Calculated properties

At the PBE level, GeHfCSn (R3m) shows an average volume per atom of 20.0 Å3/atom.
At the PBEsol level, ordered AlAs0.5Sb0.5 (P-4m2) (+2% biaxial strain in the (001) plane) shows a directional harmonic mean hole mass ⟨1/m_h*⟩⁻¹ of 0.154 m_0, an elastic strain energy of 5.555 meV atom⁻¹ and a mean in-plane stress σ_∥ (positive = tensile) of 1.730 GPa.
According to PBE, ordered SnSe0.2Te0.8 (I4/mmm) (remark: doubtful: it includes the strain energy of another functional's geometry) has a formation energy from the elements of -0.29 eV/atom.
According to PBE, TiCoNiAl (P4mm) has an electronic DOS in a window of about ±0.2 eV centered on the Fermi energy of 0.975 states/eV per atom and an average electron speed at the Fermi level of 2.573 10⁵ m/s.
According to LAK, ordered Sc0.5In0.25Al0.25N (Cmmm) (+2% uniaxial strain along [100]) has a directional harmonic mean hole mass ⟨1/m_h*⟩⁻¹ of 0.359 m_0, an elastic strain energy of 5.066 meV atom⁻¹ and an axial stress under uniaxial loading (tensile positive) of 7.279 GPa.
At the PBE level, Sn5Si9 (R3m) shows a ρ of 3.929 g/cm^3, an average nearest-neighbor distance of 2.493 Å, a unit-cell parameter a of 4.144 Å, a unit-cell edge length c of 72.13 Å and an average Sn-site bond length (4 nearest neighbors) of 2.636 Å.
At the rSCAN level, ordered Ga0.25Al0.75P0.5As0.5 (R3m) shows an average volume per atom of 21.6 Å3/atom.
According to SevenNet-l3i5 (machine-learned potential), ordered Sr0.5Ca0.5SnO3 (Imm2) (remark: without LO-TO splitting) has a highest Γ-point phonon frequency of 693 1/cm.
According to rVV10, VSnTe4 (P2/m) has a magnetic moment per atom of 0.00 Bohr magnetons per atom.
At the optB88-vdW level, α-zirconium monosilicide (-0.75% biaxial strain in the (010) plane) shows an electronic DOS in a window of about ±0.2 eV centered on the Fermi energy of 0.262 states/eV per atom.
According to PBE, TaW (Cmmm) has an average volume per atom of 17.0 Å3/atom.
According to PBE, Ti5CN4 (Immm) (-2.4% uniaxial strain along [001], other dimensions held) has an electronic DOS in a window of about ±0.2 eV centered on the Fermi energy of 0.375 states/eV per atom, an elastic strain energy of 9.806 meV atom⁻¹ and an axial stress under uniaxial loading (tensile positive) of -13.47 GPa.
At the PET-OMat-S (machine-learned potential) level, Li6CoCl8 (Fm-3m) (-3.6% biaxial strain in the (001) plane) shows an average volume per atom of 17.4 Å3/atom. Experiment gives unstrained Li6CoCl8 (Fm-3m) a volume of 17.99 Å³/atom (diffraction).
According to rev-vdW-DF2, TaSn2Se6 (P-3m1) has an electronic DOS in a window of about ±0.2 eV centered on the Fermi energy of 0.268 states/eV per atom.
At the PBEsol level, LiCuCl2 (P4/mmm) shows a computed minimum direct band gap of 1.664 eV.
According to PET-MAD-S 1.6 (machine-learned potential), fluorite calcium fluoride (-1% biaxial strain in the (111) plane) has an average volume per atom of 13.4 Å3/atom. Experiment gives unstrained CaF2 (Fm-3m) a volume of 13.59 Å³/atom (298 K, diffraction).
According to MACE-MPA-0 (machine-learned potential), Ni4Zn (R-3m) (-0.8% uniaxial strain along [0001]) has an average volume per atom of 11.3 Å3/atom.
According to GFN1-xTB (tight binding), AlB6N7 (Fmm2) (at 1 GPa) has a computed minimum direct band gap of 3.454 eV.
According to PBEsol, PbBi2TiO6 (R3) (-1% biaxial strain in the (0001) plane) has a lowest optical phonon frequency at Γ (imaginary shown as negative) of 75.02 1/cm, a mean clamped-ion dielectric constant of 7.622, a directionally averaged long-wavelength refractive index of 2.761 and a linear birefringence (e-ray index minus o-ray index) of -0.203.
At the LAK level, In5Cl9 (R-3c) (remark: doubtful) shows a directional harmonic mean hole mass ⟨1/m_h*⟩⁻¹ of 2.885 m_0.
At the MACE-MPA-0+D3(BJ) (machine-learned potential) level, ordered Ca0.5Sr0.5ZrO3 (P4/mmm) shows a lowest optical phonon frequency at Γ (imaginary shown as negative) of -144.6 1/cm.
At the r2SCAN level, ZrTaGe2 (Pmm2) (-2.4% uniaxial strain along [010]) shows an electronic DOS in a window of about ±0.2 eV centered on the Fermi energy of 0.473 states/eV per atom.
At the PBEsol level, TiW4 (Fmmm) (-0.8% biaxial strain in the (001) plane) shows a distance from tungsten to the furthest atom in its first coordination sphere of 2.741 Å and a (001) out-of-plane strain of 0.657 %.
According to rev-vdW-DF2, ScGe2SbTe5 (P3m1) (-2% biaxial strain in the (0001) plane) has a (0001) out-of-plane strain of 1.623 %.